{"compound": "Bi2GaSbS6", "system": "2D sheet", "method": "LDA", "computed Eg [eV]": 0.9}
{"compound": "Sr2HfZrO6", "space_group": "P4/mbm", "method": "HSE06", "computed Eg [eV]": 5.5}
{"compound": "monoclinic ordered W0.5Mo0.5Se2", "space_group": "No. 8", "method": "HSE06", "computed Eg [eV]": 1.4, "measured": "W0.5Mo0.5Se2 (monolayer, P63/mmc): optical gap = 1.63 eV (monolayer, 12 K, photoluminescence)"}
{"compound": "rhombohedral Sb2STe2", "space_group": "No. 160", "system": "2D sheet, 2 ML", "method": "LDA", "computed Eg [eV]": 0.3}